1. Sc$_{2}$In$_{2}$Al$_{3}$N$_{7}$ in R3m: r²SCAN formation enthalpy -1.13 eV per atom
2. rock-salt magnesium monoxide: r²SCAN volume 9.2 Å^3/atom; vs observed: volume 9.35 Å³/atom (300 K, diffraction)
3. BiSbSeTe2 in Cm, (010) surface, 6.4 Å film: GGA-PBE average nearest-neighbor distance 2.819 Å, slab thickness between the outermost nuclei 6.945 Å, closest atom–atom distance 2.591 Å
4. TaTiC2 in P4/mmm, (110) surface, 6.6 Å film: GGA-PBEsol γ$_{surf}$ 1.79 J/m^2